DFT results

Formula & Symmetry & Case & Method & Remark & Result & measured \\
\hline
orthorhombic scandium(III) selenide & Fddd & under biaxial strain of -2% in the (001) plane & SG4 & - & energy relative to the unstrained cell 6.946 meV/atom; mean in-plane stress, positive in tension -2.408 GPa & - \\
rhombohedral Zr2Co3Ni & R-3m & - & DFT (r2SCAN) & - & formation energy -0.21 eV/atom & - \\
rhombohedral Ti7Ni6 & R-3m & +1.5% biaxial (0001) strain at constant perpendicular cell length & DFT (r2SCAN) & - & density of states within about 0.4 eV of the Fermi level 1.201 states/eV per atom; energy relative to the unstrained cell 7.370 meV/atom; mean in-plane stress, positive in tension 5.434 GPa & - \\
monoclinic C6H6S6 & P2_1/c & under uniaxial strain of +1.6% in the [010] direction & rVV10 & - & hole mass (harmonic mean over directions) 3.379 m_e; energy relative to the unstrained cell 0.196 meV/atom; uniaxial stress, positive in tension 0.234 GPa & - \\
tetragonal ZnV2O4 & I4_1/amd & at p = 4 GPa & PBEsol+DMFT & - & largest lasting moment of a d shell in the paramagnet 1.842 μB; largest instantaneous moment of a d shell 2.120 μB & - \\
rhombohedral Y3AlO6 & R-3 & at p = 9 GPa & DFT (LDA) & doubtful: it includes the strain energy of another functional's geometry & enthalpy relative to the R3 structure -56.76 meV/atom & - \\
trigonal Pb5Se4Te & P3m1 & - & DFT (PBEsol) & - & density 6.765 g/cm³; mean distance to the nearest neighbour 3.004 Å; lattice constant a 5.203 Å; lattice constant c 30.98 Å; mean distance from the Pb site to its 4 nearest neighbours 3.019 Å & - \\
monoclinic ZrTaW2C4 & C2/m & at p = 3 GPa & optB88-vdW & - & volume 11.2 Å³/atom & - \\
tetragonal iron digermanide & I4/mcm & - & DFT (PBEsol) & - & density of states within about 0.2 eV of the Fermi level 0.489 states/eV per atom; spin polarisation near the Fermi level -24.90 %; largest spin moment on one atom 1.167 μB & ordered moment = 1.2 μB (for Fe) \\
elpasolite cesium sodium scandium chloride & - & - & DFT (PBEsol) & - & volume 28.3 Å³/atom & - \\
trigonal CMn2 & P-3m1 & - & SevenNet-0 (machine-learned potential) & - & shear modulus (Hill average) 79.56 GPa; Young's modulus (Hill average) 215.2 GPa; elastic constant C11 345.9 GPa; elastic constant C12 138.6 GPa; elastic constant C13 223.8 GPa; elastic constant C33 358.2 GPa & - \\
Cu12Zn3Sn & P4/mmm & - & DFT (PBEsol) & - & volume 12.3 Å³/atom & - \\